Computed values

r2SCAN+D4 predicts that La2MoO6 in I-42m, no. 121 has a static dielectric constant ε0 of 14.9.
r2SCAN gives ThSn4Sb5 in R-3m, no. 166 a solar absorption efficiency of a flat surface of 28 %, a plasmonic quality factor −ε1/ε2 at 633 nm of 0.34, a reflectivity at 633 nm of 70 % and a visible light transmission (VLT) at 10 nm film thickness of 10 %.
r2SCAN predicts that Li2MgIn in F-43m, no. 216 has a volume per atom of 19.5 Å³/atom.
HSE06 predicts that Ba2CdTeO6 in Fm-3m, no. 225 has a magnetization M of 0.00 μ_B/atom.
r2SCAN gives SrPd2Al2 in P4/nmm, no. 129 a mass density of 5.87 g/cc, an energy above the lowest-energy combination of other phases of 14 meV per atom, an E_coh per atom of 4.21 eV per atom and an electronic DOS g(EF) of 0.49 per eV per atom.
PBEsol with the coupling to phonons gives ScNi2In in Fm-3m, no. 225 a linear specific heat coefficient of 7.44 mJ/(mol K²).
r2SCAN gives KNbO3 in R-3 a highest Γ-point phonon frequency without LO–TO splitting of 787 cm^-1, a Raman shift of the strongest line from 120 to 400 cm⁻¹ of 158 cm^-1, a dS/dΩ of the strongest Raman line within 120–400 cm⁻¹ of 92.2 10⁻⁹ per cm and steradian, a differential Raman cross-section per unit volume summed over all non-LO lines between 120 and 400 cm⁻¹ of 251.0 10⁻⁹ per cm and steradian and an integrated intensity of the strongest Raman peak between 120 and 400 cm⁻¹ relative to the whole spectrum of 12 %. In the lab, KNbO3 (orthorhombic perovskite, Amm2) shows a highest zone-centre phonon of 600 cm⁻¹ (ceramic, 300 K, Raman).
r2SCAN gives Tl2FeIF4 in P2_1/c, no. 14 an energy separation between the highest and second-highest valence bands at the VBM k-point of 0.00 eV, a minimum energy separation to the next conduction band for states near the CBM of 0.19 eV and a closest approach in energy of the top valence band to the next lower band around the VBM of 0.00 eV.